Computed values

compound  space group  system  method  remark  calculated min. direct gap [eV]  measured
TlSe-type TlS  -  -  PBE  -  1.011  TlS (TlS II, α-NaFeO2 type, R-3m): optical gap = 1.0 eV (298 K, metastable high-pressure phase, measured at ambient pressure; approximate, ±0.1 eV, optical absorption)
La2YAlO6  P3m1  -  HSE06@PBE  -  4.418  -
zinc-blende AlP  F-43m  -  GW (G0W0@PBE)  -  4.204  smallest direct gap = 3.62 eV (zincblende, 300 K, excitonic gap, photoluminescence)
BiAlO3  R3m  -2% (0001) biaxial strain  HSE06@PBE  -  3.998  -
Ta2O5  I4/mmm  -  r2SCAN  -  2.113  Ta2O5 (Amm2): band gap = 4.0 eV (powder, diffuse reflectance)
AlTaO4  P-4m2  at a pressure of 16 GPa  PW91  -  3.201  -
zinc-blende GaP  F-43m  -  GW (G0W0@PBE)  -  2.314  smallest direct gap = 2.76 eV (300 K)
stannite Cu2ZnGeS4  I-42m  -  r2SCAN  -  0.782  band gap = 2.25 eV (stannite, 300 K, direct)
B6AsSb5  P3m1  -  PBE  -  1.014  -
Cd2TeSe  P-4m2  -  PBEsol  -  0.402  -
InPS4  I-4  +1.5% uniaxial strain along [001]  PBEsol  -  2.407  unstrained InPS4 (I-4): band gap = 3.44 eV
BaPbHf2O6  Pmm2  -  r2SCAN  -  4.244  -
WMo3S8  Cm  +1.5% strain applied along the [001] axis  HSE03  -  1.838  -
1T-HfS2  P-3m1  -2.4% biaxial strain in the (0001) plane  HSE06@PBE  -  2.598  -
cubic LaAlO3  Pm-3m  -  GW (G0W0@PBE)  -  4.976  LaAlO3 (perovskite, R-3c): band gap = 5.6 eV
HfTiO4  Pmmm  +1.5% strain applied along the [010] axis  PBE0  -  4.182  -
YIn2GaO6  R3  -  PBEsol  -  2.340  -
wurtzite ZnS  P63mc  -  GW (G0W0@PBEsol)  -  3.392  band gap = 3.91 eV (2H, 2 K, gap at Gamma)
HfSnS4  P-3m1  -  PBE0  -  3.271  -
PtPdSe2S2  P2_1/c  +1.6% (001) biaxial strain  PBE  doubtful: it relaxed to a cell whose proportions differ from the given one's by over 8%  1.024  -
La3NbO7  Cmcm  -2.4% (001) biaxial strain  PBEsol  -  2.875  -
ZnGeCl6  -  2D sheet  PBE0@PBE  -  4.695  -
Bi2O3  P-3m1  -  PBE0@PBE  -  3.133  Bi2O3 (β, tetragonal, P-421c): band gap = 2.58 eV
MoSeTe  P63mc  -  GW (G0W0@LDA)  doubtful  1.435  -